Simulation summary

cubic perovskite calcium stannate
functional: HSE06@PBE
calculated bandgap energy: 3.53 eV
measured: CaSnO3 (orthorhombic perovskite, Pnma): band gap = 4.4 eV

Hf3Zr2N5 (hafnium zirconium nitride) (space group Immm), ε_[010] = -3%, uniaxial
functional: rev-vdW-DF2
electronic density of states near the Fermi level (within about 0.2 eV): 0.285 states/eV per atom

Mg5STe4 (space group R3m)
functional: MACE-MPA-0 (machine-learned potential)
C44: 10.84 GPa
polycrystalline Poisson's ratio ν (Hill average): 0.352
longitudinal wave speed c_L in a polycrystal: 4.146 km s⁻¹
aggregate shear-wave velocity V_S: 1.983 km s⁻¹
Debye temperature from elastic constants: 209.2 K

ScAl3N4 (scandium aluminum nitride) (space group P-43m)
functional: rVV10
ΔE_f: -1.49 eV/atom

AlGaN2 (aluminum gallium nitride) (space group P3m1), under biaxial strain of -2% in the (11-20) plane
functional: PET-MAD-S 1.6 (machine-learned potential)
volume: 10.6 Å³ per atom

paraelectric lithium niobate (space group R-3c)
functional: PET-OMAD-S (machine-learned potential)
volume: 10.6 Å³ per atom
measured: volume = 10.29 Å³/atom (diffraction)

hexagonal close-packed platinum
functional: DFT (LDA)
volume: 14.9 Å³ per atom
measured: Pt (Fm-3m): volume = 15.09 Å³/atom (diffraction)

Ga5InN6 (space group P3m1), +0.5% biaxial strain in the (0001) plane
functional: GFN1-xTB (tight binding)
strain energy per atom: 0.408 meV per atom
average in-plane stress (tensile positive): 0.958 GPa

Al3NP2 (space group P3m1)
functional: revPBE
lowest Γ-point phonon frequency excluding acoustic modes (imaginary reported as negative): 94.94 cm⁻¹

CuNiSeTe (space group Pmm2), on the lattice of CuFeSeTe
functional: rev-vdW-DF2
electronic density of states near the Fermi level (within about 0.4 eV): 0.971 states/eV per atom

SrCaRu2O6 (space group I-42m)
functional: DFT-PBEsol
remark: doubtful: it includes the strain energy of another functional's geometry
ΔE_f: -1.85 eV/atom

Ga3AlN2As2 (space group Cm)
functional: DFT-PBEsol
electronic density of states near the Fermi level (within about 0.2 eV): 0.142 states/eV per atom